DFT results

## Na3Fe2O6 (space group C2/m)
DFT (r2SCAN) results
remark: the magnetic order is undecided
net magnetic moment: 0.0 μB/atom

## Na8SnO6 (space group R-3)
r²SCAN+rVV10 results
formation energy: -1.6 eV/atom

## Li6Mn2O5 (space group Immm, No. 71)
DFT (r2SCAN) results
net magnetic moment: 0.0 μB/atom

## VWPt2 (space group I-4m2, No. 119), treated as non-magnetic
DFT (r2SCAN) results
formation energy: -0.2 eV/atom

## CsBi2F7 (space group Fd-3m, No. 227), treated as non-magnetic
DFT (r2SCAN) results
formation energy: -2.7 eV/atom

## K2Cu2ThS4 (space group C2/m, No. 12)
r²SCAN+rVV10 results
volume: 23 Å³/atom

## NaGaH8 (space group C2221)
DFT (r2SCAN) results
formation energy: -0.1 eV/atom

## ZnAl2O4 spinel (space group Fd-3m)
DFT (r2SCAN) results
shear modulus: 110 GPa
Young's modulus: 281 GPa
measured: shear modulus 95.1 GPa (gahnite, Voigt-Reuss-Hill average, Brillouin scattering), Young's modulus 282 GPa (polycrystal)

## CuCoSe2Br4 (space group Fdd2)
hybrid DFT (HSE06) results
calculated band gap: 0.8 eV

## BPO4 (space group P2/c)
G0W0 from r²SCAN results
calculated excess of the least direct gap over the band gap by G0W0, before the exciton: 0.08 eV

## RbSiF5 (space group Pc, No. 7)
PBE0 results
volume: 15 Å³/atom

## Tl2W3Mo3Te6 (space group P-6, No. 174)
DFT (r2SCAN) results
bulk modulus: 38 GPa

## Sm3TiSb5 (space group P63/mcm, No. 193)
r²SCAN+rVV10 results
remark: 4f levels left out
calculated band gap: 0.0 eV

## WReF8 (space group Cmmm, No. 65)
r²SCAN+U results
net magnetic moment: 0.0 μB/atom

## antiperovskite Ca3SnO, (1 0 0)-oriented surface
DFT-PBE results
surface energy: 0.9 J/m2

## Ba2OTe (space group P4/nmm, No. 129)
DFT (r2SCAN) results
density: 5.37 g/cm³
energy above competing phases: -46 meV/atom
cohesive energy: 4.78 eV/atom